First-principles data

PbVO2Se in P4/mmm; GGA-PBE; density of states within about 0.2 eV of the Fermi level 0.373 states/eV per atom; spin polarisation near the Fermi level 89.17 %; largest spin moment on one atom 1.143 μB
Cu2GaAlO4 in P-3m1, uniaxial strain ε = -1% along [11-20]; GGA-PBEsol; lowest optical phonon at the zone centre (negative if imaginary) 61.07 cm⁻¹; mean electronic relative permittivity 5.811; long-wavelength refractive index (mean over directions) 2.411
RuCoIr in I4mm; GGA-PBEsol; energy of formation 0.1 eV per atom
Sr in C2/m; rev-vdW-DF2; energy relative to the fcc structure 5.46 meV/atom; Poisson's ratio (Hill average) 0.255; longitudinal speed of sound in a polycrystal 2.800 km/s; transverse speed of sound in a polycrystal 1.607 km/s; elastic Debye temperature 139.6 K [experimental value: Sr (Fm-3m): Poisson's ratio 0.284, transverse speed of sound 1520 m/s, Debye temperature 147 K (low temperature); Sr (α (Cu type, fcc), Fm-3m): longitudinal speed of sound 2780 m/s]
ordered Zr0.25Ti0.75O2 in C222, ε_biax = +1.5% in the (010) plane; GGA-PBE; energy relative to the unstrained cell 4.381 meV/atom; mean in-plane stress, positive in tension 3.795 GPa
ordered Hf0.5Zr0.5O2 in C2/m; GGA-PBE; energy of formation -3.4 eV per atom
FeBC in P-6m2; GGA-PBE; density of states within about 0.2 eV of the Fermi level 0.302 states/eV per atom; mean Fermi velocity 4.033 10⁵ m/s; spin polarisation near the Fermi level -62.51 %; largest spin moment on one atom 2.610 μB
In2PSb in P3m1, P3m1 order with 38% unlike pairs; GGA-PBE; energy relative to the P3m1 order with 25% unlike pairs 1.990 meV/atom
MnSiN2 (manganese silicon nitride) in Pna21, +4.5% [100]/[001] shear strain; revPBE; calculated band gap 1.7 eV [experimental value: unstrained MnSiN2 (Pna21): band gap 3.5 eV (powder, diffuse reflectance)]
CdZn2PSb in P4mm; GGA-PBE; density 5.578 g/cm³; mean distance to the nearest neighbour 2.659 Å; lattice constant a 4.032 Å; lattice constant c 7.250 Å; mean distance from the Cd site to its 5 nearest neighbours 2.987 Å
HfWN2 in P-3m1; AM05; density of states at the Fermi level 0.182 states/eV per atom; mean Fermi velocity 4.210 10⁵ m/s
Hf2Se3S, sheet, +1.6% uniaxial strain along a shortest lattice vector, other dimensions held; PBE0@PBE; calculated smallest direct gap 2.185 eV
CoNi2Ge6 in Immm; PET-OMat-S (machine-learned potential); lowest optical phonon at the zone centre (negative if imaginary) 91.26 cm⁻¹
ordered Ca0.5Ba0.5O2 in P21/c; GGA-PBEsol; mean distance from the Ba site to its 6 nearest neighbours 2.679 Å
ordered Na2S0.5Se0.5 in P4/mmm, ε_biax = -2% in the (001) plane; PET-MAD-S 1.6 (machine-learned potential); energy relative to the unstrained cell 3.500 meV/atom; mean in-plane stress, positive in tension -1.178 GPa
Ca2SnGeF8 in P4mm, under an applied pressure of 3 GPa; HSE06; calculated smallest direct gap 4.616 eV